Simulation summary

Formula	Symmetry	System	Functional	Remark	Result	experiment
In4 S1 Se1 Te2	P3m1	-	PET-OMat-S+D3(BJ) (machine-learned potential)	-	C44 7.94 GPa; VRH Poisson's ratio 0.296	-
K1 Li2 Na1 Se2	P4mm	-	GW (G₀W₀@PBE)	-	calculated electronic band gap 3.6 eV	-
Cl3 I3 Na2 Pb2	P-4m2	at 2 GPa	PBE0@PBE	-	calculated electronic band gap 2.9 eV	-
ZrSSe	P3m1	-	PET-OMat-S+D3(BJ) (machine-learned potential)	-	volume 23 Å³/atom	-
Cr1 Mn1 Se2	P-3m1	at 2.5 GPa	DFT (LDA)	not the ground state; doubtful: it relaxed to a cell whose proportions differ from the given one's by over 8%	DOS within ~0.2 eV of EF 1.228 states/eV per atom; average vF 2.054 10⁵ m/s; spin polarisation in the vicinity of the Fermi level 16.38 %; largest atomic spin magnetic moment 1.907 μB	-
brannerite-type CdV2O6	-	ε_biax = +3% in the (010) plane	HSEsol	-	calculated direct gap Eg,dir 3.752 eV	-
N1 Nb1	Fm-3m	-	DFT (r2SCAN)	-	volume 11 Å³/atom	volume = 10.52 Å³/atom (diffraction)
t-HfO2	-	-	DFT (PBEsol)	-	E_form -3.5 eV per atom	HfO2 (phase not stated): formation enthalpy = -271.5 kcal/mol (298 K)
Co3 Ni1 O12 Sr6	P1	-	PBE+U	-	volume 13 Å³/atom	-
Ge3 Sn1	R3m	ε_biax = +1% in the (0001) plane	DFT (PBEsol)	-	strain along the (0001) plane normal -0.465 %	-
As1 Ga2 P1	Cm	-	HSE06@PBE	-	calculated direct gap Eg,dir 1.757 eV	GaP0.5As0.5 (alloy, F-43m): smallest direct gap = 2.04 eV (polycrystal, 1e+17 carriers per cm³, 300 K, electroreflectance)
Bi1 Li1 Se3	R-3c	-	DFT (r2SCAN)	-	calculated electronic band gap 0.0 eV	-